compound	space group	system	method	computed lowest direct bandgap [eV]	lab value
monoclinic SiGe2N4	P21/m, No. 11	pressure: 8 GPa	HSE06@PBE	4.902	-
tetragonal TaN	I41md, No. 109	-	HSE06	1.415	-
orthorhombic ordered Cs1.5Rb1.5OBr	Fmmm, No. 69	-	HSE06@PBE	1.672	-
wurtzite GaP	-	-	GW (G₀W₀@PBE)	2.036	GaP (P63mc): band gap = 2.19 eV (nanostructure, film, 10 K, photoluminescence excitation)
tetragonal ordered Cd0.5Zn0.5C2N2S2	I-4, No. 82	-	HSE06@PBE	4.968	-
trigonal WSeTe	P-3m1, No. 164	-	r2SCAN+rVV10	1.375	-
monoclinic WCr3O12	Pm, No. 6	-	HSEsol	2.539	-
monoclinic HfSn3O8	P2/m, No. 10	-	PBEsol	1.286	-